DFT results

At the HSE06 level, the Te_S defect (site 2 of 2) in monoclinic ordered CuBS1.5Se0.5 [C2, monoclinic] (1 in 12) shows a theoretical widest gap near the Fermi level of 2.406 eV and a theoretical gap between filled and empty levels of 2.406 eV.
At the HISS level, the (0001) facet of hexagonal RhCu3Ga3 [P6_3/m, hexagonal] (10.3 Å film) shows a theoretical band gap of 0.0 eV.
At the MACE-MPA-0 (machine-learned potential) level, the (11-20) facet of rhombohedral Ta2RuNiSi2 [R3m, rhombohedral] (8.1 Å film) shows a surface energy of 2.1 J/m².
At the r2SCAN level, the Ag_Pb defect (11-fold site) in orthorhombic Ba3Pb5 [Cmcm, orthorhombic] (1 in 20) shows a density of states within about 0.4 eV of the Fermi level of 0.500 states/eV per atom.
According to HISS, a slab cut parallel to the (100) plane of FeCo2Pt (about 7 Å thick) has a work function of 4.4 eV.
According to mBEEF, the (11-20) facet of rhombohedral YZrN2 [R-3m, rhombohedral] (13.2 Å film) has a density of states within about 0.2 eV of the Fermi level of 0.346 states/eV per atom.
At the r2SCAN level, the V_Mn^{0} defect in monoclinic Na3Mn2SbO6 [C2/m, monoclinic] (48-atom cell, from the pure elements) shows a formation energy of 2.4 eV.
At the PBEsol level, the (010) surface of MgCd3HgTe5 [Cm] (6.9 Å film) shows an electron affinity of 3.8 eV.
According to LDA, the (010) facet of monoclinic Y6C2NTe3 [C2/m, monoclinic] (16.9 Å film) (remark: doubtful: it includes the strain energy of another functional's geometry) has a surface energy of 1.4 J/m².
According to r2SCAN, the (10-10) facet of trigonal Ti6Pb2O [P-3m1, trigonal] (10.3 Å film) has a mean distance to the nearest neighbour of 2.283 Å, a distance between the film's outermost nuclei of 8.908 Å and a shortest distance between two atoms of 2.014 Å.
According to PBEsol, the Pb_As defect in monoclinic La4BiAs2 [P2_1/m, monoclinic] (1 in 8) has a substitution energy of 2.3 eV.
According to r2SCAN+rVV10, the (10-10) facet of hexagonal KPbBi [P6_3mc, hexagonal] (16.1 Å film) (remark: doubtful: it includes the strain energy of another functional's geometry) has a surface energy of 0.6 J/m².
At the vdW-DF3-opt1 level, the (100) facet of tetragonal KHI2 [I4/mcm, tetragonal] (11.8 Å film) shows a surface energy of 0.2 J/m².
At the PBEsol level, the V_Ga^{0} defect in hexagonal Mg3Ga [P-6m2, hexagonal] (48-atom cell) shows a mean outward shift of the defect site's first shell of neighbours of 0.000 Å and a largest shift of a host atom of 0.320 Å.
At the HSE12s level, the (11-20) facet of trigonal ordered LiBa0.5Sr0.5Bi [P-3m1, trigonal] (9.9 Å film) shows a theoretical band gap of 1.0 eV.
At the HSE06 level, the (100) surface of CaZn2Si2 [I4/mmm] (4.2 Å film) (remark: doubtful: it includes the strain energy of another functional's geometry) shows a surface energy of 0.9 J/m².
According to HSE06, CsHO [Pnma] has a lattice constant a of 4.513 Å, a lattice constant b of 4.402 Å, a lattice constant c of 11.71 Å, a density of 4.282 g/cm³, a mean distance to the nearest neighbour of 1.653 Å and a shortest distance between two atoms of 0.964 Å.
According to LAK, Cs3HSe2O8 [C2/m] (remark: doubtful: it includes the strain energy of another functional's geometry) has a formation energy of -1.4 eV per atom.
At the r2SCAN level, the v_V^{0} defect in monoclinic VSnS4 [P2_1/c, monoclinic] (24-atom cell, from the pure elements) (remark: doubtful) shows a formation energy of 3.7 eV.
According to PBEsol, the (101) facet of tetragonal LaGa6 [P4/nbm, tetragonal] (4.7 Å film) has a theoretical band gap of 0.0 eV.
At the PBEsol level, the Cd_Ga defect in tetragonal ScRu2Ga2 [P4/mbm, tetragonal] (1 in 12) shows a substitution energy of 1.5 eV.
According to r2SCAN, the Nb_Cu defect in chalcopyrite CuGaS2 (1 in 10) has a theoretical widest gap near the Fermi level of 1.008 eV and a theoretical gap between filled and empty levels of 0.040 eV. In experiments on undoped CuGaS2 (chalcopyrite, I-42d), the band gap is 2.43 eV.
According to MACE-MPA-0 (machine-learned potential), Zn substituting for Al in V2Ir3Al [P4/mmm] (1 in 4) has a substitution energy of 1.1 eV.
At the HSE06 level, orthorhombic Zr3VO [Cmcm, orthorhombic] shows a largest spin moment on one atom of 2.275 μB.